Calculated properties

| compound | symmetry | case | observed | theory | remark | result |
|---|---|---|---|---|---|---|
| TiVS2 | Pmc21, orthorhombic | (010) slab, 5.8 Å film | - | DFT-PBEsol | - | density of states within about 0.2 eV of the Fermi energy 0.889 states/eV per atom |
| ordered Hg0.5Zn0.5Se | P3m1, trigonal | (11-20) slab, 6.2 Å film | - | DFT-PBE | - | VBM depth below vacuum 5.71 eV |
| AuInTe2 | R3m, rhombohedral | Sb incorporated on the Te sublattice (next to 3 Au and 1 In), 1 in 14 | - | DFT (LDA) | doubtful: it includes the strain energy of another functional's geometry | substitution energy 0.28 eV |
| ScAlN2 | Cm | (010) surface, 10.1 Å film | - | DFT-PBE | - | surface energy 1.58 J/m2 |
| SnGeO4 | Cmmm | (010) surface, 6.6 Å film | - | PBE+D3(BJ) | - | VBM depth below vacuum 7.67 eV |
| SnCSi14 | P-42m, tetragonal | neutral Si-site vacancy (site 2 of 5), 32-atom cell | - | GFN1-xTB (tight binding) | - | calculated E_LUMO − E_HOMO 0.000 eV |
| Zr4CN3 | Pm-3m, cubic | - | - | DFT-PBE | - | density of states within about 0.4 eV of the Fermi energy 0.285 states/eV per atom |
| Y2Re2AlSb | Amm2, orthorhombic | (010) slab, 8.4 Å film | - | DFT-PBEsol | - | surface energy 1.76 J/m2 |
| SnGeSeS | Amm2, orthorhombic | - | - | DFT-PBEsol | - | E_form -0.30 eV per atom |
| MgAuGa | P-62m | In substituting for Au (next to 6 Ga and 3 Mg), 11.1% In | - | DFT-PBEsol | - | density of states within about 0.4 eV of the Fermi energy 0.298 states/eV per atom |
| rock-salt tin(II) selenide | Fm-3m, cubic | - | volume 27.27 Å³/atom (diffraction) | DFT (LDA) | - | cell volume per atom 25.5 Å³/atom |
| β-Ge3N4 | P63/m | (0001) surface, 7.8 Å film | - | PBE0@PBE | - | calculated band-gap energy 2.51 eV |
| CoBi2Se4 | R-3m, rhombohedral | - | - | rev-vdW-DF2 | - | E_form -0.22 eV per atom |
| NbSSe | - | Te incorporated on the Se sublattice in a sheet, 1 in 12 | - | DFT-PBE | doubtful | vacuum work function 5.58 eV |
| zinc-blende TiC | F-43m | (110) surface, 8.3 Å film | - | DFT-PBEsol | - | EA 3.39 eV |
| TiNbRu2 | - | slab model of the (110) surface, about 9 Å thick, with Co for the outermost Ru | - | DFT (r2SCAN) | - | vacuum work function 4.13 eV |
| GeSi3 | R3 | neutral Ge interstitial, 24-atom cell, Si-rich | - | SevenNet-0 (machine-learned potential) | - | E_form 2.31 eV |
| silicon dioxide | I41/amd, tetragonal | - | - | DFT-PBEsol | - | length of lattice vector a 3.501 angstrom; unit cell dimension c 8.471 angstrom |
| FeOCl-type titanium nitride iodide | - | neutral N-site vacancy, 24-atom cell | - | vdW-DF-C09 | - | calculated E_LUMO − E_HOMO 0.000 eV |
| δ-MoN | P63mc | neutral B interstitial, 32-atom cell | - | DFT-PBE | - | largest atomic shift in the host crystal 0.242 angstrom |
| ThPTe | P4/nmm, tetragonal | - | - | DFT (r2SCAN) | - | K_0 80 GPa |
| GeSb2Te4 | R-3m | neutral Ge vacancy, 28-atom cell | - | DFT-PBEsol | - | mean radial displacement of the defect's first coordination shell (positive outward) -0.081 angstrom; largest atomic shift in the host crystal 0.388 angstrom |
| Ta4NbVC2N4 | P3m1, trigonal | - | - | AM05 | - | density of states within about 0.4 eV of the Fermi energy 0.426 states/eV per atom |
| BaSrTi2O6 | P4mm | - | - | DFT-PBE | - | length of lattice vector a 3.961 angstrom; unit cell dimension c 8.190 angstrom |